compound, symmetry, case, method, remark, result, experiment
Rb2MnF5, P4/mmm, -, optB88-vdW+U+SOC, not the ground state, "largest spin moment on one atom 3.830 μB; largest orbital moment on one atom, in size 0.035 μB", "ordered moment 3.3 μB (for Mn, give or take 0.1, by neutron diffraction, on a powder)"
VOBr2, Immm, -, LDA+U, -, largest spin moment on one atom 1.136 μB, -
Zn17AgSe18, R3m, -, LDA, doubtful, largest spin moment on one atom 0.000 μB, -
elpasolite-type K2LiFeF6, Fm-3m, -, r2SCAN, -, largest spin moment on one atom 4.162 μB, -
SrSnO3, R-3c, "Ag_Sr defect, 25% Ag", r2SCAN, "doubtful: the cells may differ in a second way, such as a distortion that only some of them made, so their differences needn't come from the stated change", largest spin moment on one atom 0.368 μB, -
Cs2SrMnBr6, P-3m1, -, WC, -, largest spin moment on one atom 4.508 μB, -
pyrochlore Gd2Sn2O7, -, -, BEEF-vdW, -, largest spin moment on one atom 6.756 μB, "ordered moment 6 μB (pyrochlore, for Gd, 0.1 K, powder neutron diffraction)"
Na3CoO2, P42/mnm, -, r2SCAN, -, largest spin moment on one atom 1.739 μB, -
MnFe2Co3Ni6, P2/m, "Fe_Co^0 defect (next to 4 Co, 2 Fe, 2 Mn and 4 Ni), 24-atom cell", HSE06, -, largest spin moment on one atom 3.713 μB, -
Ba2Ag2CoO2Se2(100) slab, I4/mmm, 6.0 Å film, HSE06, -, largest spin moment on one atom 2.598 μB, -
MgNi4O8, R-3m, -, optPBE-vdW, not the ground state, largest spin moment on one atom 1.542 μB, -
RhCoNi2Ag2, P1, -, HSE12s, "doubtful: the cells may be in different spin or electronic states, so their differences needn't come from the stated change", largest spin moment on one atom 2.449 μB, -
Li2TlMnBr6, P-1, -, PBEsol, -, largest spin moment on one atom 3.716 μB, -
MgVO3, Cmcm, -, mBEEF, -, largest spin moment on one atom 1.076 μB, -
La2FeAlO6, R-3, -, r2SCAN, not the ground state, largest spin moment on one atom 4.043 μB, -
SrMnPdAs2, I-4m2, -, HSEsol, -, largest spin moment on one atom 4.144 μB, -